We ran PET-OMat-S (machine-learned potential) on ZrNi2SiGe (space group I4mm) and found that its atomic volume is 14.3 Å³/atom.

We ran HSE06+D3(BJ) on Nb4TeS7 (space group P3m1) and found that its electronic DOS in a window of about ±0.4 eV centered on the Fermi energy is 0.411 states/eV per atom.

When C8H8N2O2 (space group C2/c) (under 1.5 GPa pressure) is calculated with r2SCAN+D3(BJ), the wavenumber of the lowest-lying optical phonon at the Brillouin zone centre (negative if imaginary) is 82.51 1/cm.

When Mn2Co3Zn (space group P-3m1) is calculated with BLYP, the theoretical band-gap energy is 0.00 eV.

When TaMn2Ga (space group P4/mmm) ((001) in-plane biaxial strain of +3.6%) is calculated with DFT (PBEsol), the atomic volume is 13.5 Å³/atom.

When Ir7In (space group Fm-3m) (at the lattice parameters of Pt7In) is calculated with PBEsol+SOC (remark: doubtful), the electronic DOS in a window of about ±0.2 eV centered on the Fermi energy is 1.018 states/eV per atom.

We ran MACE-MPA-0 (machine-learned potential) on Mg2NbO3 (space group C2/m) and found that its atomic volume is 10.4 Å³/atom.

When InAl3P3As (space group P3m1) (at the lattice parameters of GaAl3P3As) is calculated with r2SCAN meta-GGA, the theoretical smallest direct gap is 2.196 eV.

We ran HSE06 hybrid DFT on B1 YN (uniaxial [001] strain of +0.75%) and found that its atomic volume is 14.6 Å³/atom. In experiments on unstrained YN (Fm-3m), the volume is 14.65 Å³/atom (diffraction).

When UHg2 (space group P6/mmm) is calculated with DFT-LDA, the atomic volume is 21.2 Å³/atom. Experimentally, it has a volume of 23.00 Å³/atom (diffraction).

We ran DD-RSH-CAM on MgCdZn4O6 (space group P3) and found that its theoretical smallest direct gap is 3.562 eV.

We ran r2SCAN meta-GGA on EuMg5 (space group P6/mmm) and found that its net magnetic moment μ is 1.23 μ_B/atom.

We ran HSE06+D3(BJ) on YCu2Bi2Te2O4 (space group I4/mmm) and found that its electronic DOS in a window of about ±0.4 eV centered on the Fermi energy is 0.116 states/eV per atom.

We ran MGGAC on Mo8Cr (space group I4/mmm) and found that its electronic DOS in a window of about ±0.2 eV centered on the Fermi energy is 0.570 states/eV per atom.

When Ga6AlN6Sb (space group R3m) is calculated with PET-MAD-S 1.6 (machine-learned potential), the elastic stiffness constant C44 is 16.67 GPa and the Poisson's ratio ν_H in the Hill approximation is 0.317.

When famatinite Cu3SbS4 (space group I-42m) is calculated with DFT-LDA, the electronic DOS in a window of about ±0.2 eV centered on the Fermi energy is 0.205 states/eV per atom.

We ran r2SCAN+SOC on Mn2S3 (space group R-3c) and found that its electronic DOS in a window of about ±0.2 eV centered on the Fermi energy is 0.472 states/eV per atom, its largest atomic spin magnetic moment is 2.922 Bohr magnetons and its maximum absolute local orbital moment is 0.004 Bohr magnetons.

We ran DFT (PBEsol) on MgSnSb2O8 (space group C2/m) and found that its atomic volume is 13.5 Å³/atom.

We ran MACE-MPA-0 (machine-learned potential) on CaInBr3 (space group Pnma) (remark: without LO-TO splitting) and found that its highest phonon wavenumber at q = 0 (without LO–TO splitting) is 222 1/cm.

When PbSn2Se3 (space group Immm) ((001) in-plane biaxial strain of +2.25%) is calculated with HSE06 hybrid DFT, the theoretical band-gap energy is 0.00 eV.

We ran WC on Fr2TeCl6 (space group Fm-3m) ((110) in-plane biaxial strain of +2.4%) and found that its theoretical band-gap energy is 2.87 eV.

We ran HSE06 hybrid DFT on FeIr3 (space group Pm-3m) (remark: not the ground state; doubtful) and found that its atomic volume is 13.1 Å³/atom.

We ran HSE06 hybrid DFT on ScIrAl (space group P-62m) and found that its theoretical band-gap energy is 0.00 eV.

We ran DFT-LDA on Zr4PtGa (space group I422) (remark: doubtful: it includes the strain energy of another functional's geometry) and found that its enthalpy of formation is -0.62 eV atom⁻¹.